Calculated properties

Compound	Symmetry	Case	Functional	Result	measured
magnesium cadmium zinc selenide MgCd2Zn3Se6	P31m	under uniaxial strain of +2.4% in the [1-100] direction, other dimensions fixed	PET-OMAD-S+D3(BJ) (machine-learned potential)	strain energy 3.451 meV atom⁻¹; tension-positive uniaxial stress 1.888 GPa	-
α-Si3N4	-	-2.25% biaxial strain parallel to (0001), zero out-of-plane strain	HSE06 hybrid DFT	calculated electronic band gap 6.41 eV	unstrained Si3N4 (P31c): optical gap = 5.6 eV (powder, diffuse reflectance edge)